Computed values

Formula, Symmetry, Functional, Remark, Volume [Å³/atom], lab value
NbRhBi, F-43m, AM05, doubtful, 20.4, -
Cd5STe4, "R3m, no. 160", GGA-PBEsol, -, 32.2, -
C3Ge2Si, P3m1, GFN1-xTB (tight binding), -, 12.0, -
NaAlSi, P-6m2, PET-OMAD-S (machine-learned potential), -, 23.3, NaAlSi (P4/nmm): volume 21.03 Å³/atom (diffraction)